Formula, Symmetry, Case, lab value, Method, Remark, Result
AlBi2CoO6, Pmm2, (001) plane strained biaxially by -1.6%, -, rev-vdW-DF2, not the ground state, lattice constant a 3.622 Å; lattice constant b 7.264 Å; lattice constant c 4.769 Å; density 7.938 g/cm³; mean distance to the nearest neighbour 1.924 Å; shortest distance from Bi to its first shell of neighbours 2.274 Å
NbO4Y, P2_1/c, (100) plane strained biaxially by -1.5%, unstrained NbO4Y (C2/c): density = 5.52 g/cm³, PBEsol, -, lattice constant a 5.874 Å; lattice constant b 4.881 Å; lattice constant c 5.677 Å; density 5.344 g/cm³; mean distance to the nearest neighbour 1.999 Å; shortest distance from Nb to its first shell of neighbours 1.938 Å
Cs2Mn3GeF12, R-3m, -, -, PBE+U, -, lattice constant a 7.627 Å; lattice constant c 19.13 Å
MnS2Zn, Cm, (001) plane strained biaxially by +0.5%, -, PBE, -, lattice constant a 6.658 Å; lattice constant b 3.901 Å; lattice constant c 6.753 Å; density 3.696 g/cm³; mean distance to the nearest neighbour 2.355 Å; shortest distance from Mn to its first shell of neighbours 2.347 Å
AlGa2N3, P3m1, (11-20) plane strained biaxially by +2%, -, PBEsol, -, lattice constant a 3.197 Å; lattice constant c 15.68 Å; density 5.069 g/cm³; mean distance to the nearest neighbour 1.935 Å; shortest distance from Ga to its first shell of neighbours 1.946 Å; longest distance from Ga to its first shell of neighbours 1.988 Å
F4InMn, I4/mcm, -, -, PBE+U, -, lattice constant a 5.527 Å; lattice constant c 12.72 Å
ordered GeS0.5Se1.5, C2, [001] axis strained uniaxially by -0.8%, -, PBE, -, lattice constant a 11.12 Å; lattice constant b 6.056 Å; lattice constant c 5.905 Å; density 4.024 g/cm³; mean distance to the nearest neighbour 2.331 Å; shortest distance from Ge to its first shell of neighbours 2.264 Å
AuCr2Li3O6, C2/m, -, -, PBE+U, -, lattice constant a 5.178 Å; lattice constant b 9.143 Å; lattice constant c 5.235 Å; β of the conventional cell 106.5 °
BaLaMn2O6, P4/mmm, "AFM, alternating (001) planes", -, PBE, -, lattice constant a 3.973 Å; lattice constant c 7.719 Å; density 6.571 g/cm³; mean distance to the nearest neighbour 2.113 Å
MgSe2Sr, R-3m, (0001) plane strained biaxially by +0.75%, -, PBEsol, -, lattice constant a 4.156 Å; lattice constant c 20.05 Å; density 4.482 g/cm³; mean distance to the nearest neighbour 2.867 Å; shortest distance from Sr to its first shell of neighbours 3.054 Å; longest distance from Sr to its first shell of neighbours 3.054 Å
BiTaTe4, Pmn2_1, (001) plane strained biaxially by +0.8%, -, PBE+D3(BJ), -, lattice constant a 3.885 Å; lattice constant b 7.525 Å; lattice constant c 12.59 Å; density 8.127 g/cm³; mean distance to the nearest neighbour 2.824 Å; shortest distance from Te to its first shell of neighbours 2.697 Å
Fe2Ni2PdPt, P2/m, -, -, PBE, -, lattice constant a 4.627 Å; lattice constant b 2.668 Å; lattice constant c 6.331 Å; density 11.27 g/cm³; mean distance to the nearest neighbour 2.529 Å; β of the conventional cell 90.50 °
C5MoTi4, R-3m, [0001] axis strained uniaxially by +1.5%, -, PBE, -, lattice constant a 3.050 Å; lattice constant c 38.31 Å; density 5.607 g/cm³; mean distance to the nearest neighbour 2.170 Å; shortest distance from Mo to its first shell of neighbours 2.181 Å; longest distance from Mo to its first shell of neighbours 2.181 Å
AlCsMo2O8, P-3m1, at 1.5 gigapascals, "AlCsMo2O8 (P-3m1) at ambient pressure: a = 5.551, c = 8.037 Å (295 K)", PBEsol, -, lattice constant a 5.557 Å; lattice constant c 7.646 Å; density 3.896 g/cm³; mean distance to the nearest neighbour 1.879 Å; mean distance from the Cs site to its 6 nearest neighbours 3.114 Å
CN2Nb3, P-3m1, (0001) plane strained biaxially by -2.4%, -, PBEsol, -, lattice constant a 3.033 Å; lattice constant c 7.860 Å; density 8.453 g/cm³; mean distance to the nearest neighbour 2.174 Å; shortest distance from C to its first shell of neighbours 2.159 Å; longest distance from C to its first shell of neighbours 2.159 Å
Al7IrPt4, P2/m, at 4 gigapascals, -, PBE, -, lattice constant a 5.146 Å; lattice constant b 4.277 Å; lattice constant c 9.479 Å; density 9.508 g/cm³; mean distance to the nearest neighbour 2.482 Å; shortest distance from Pt to its first shell of neighbours 2.446 Å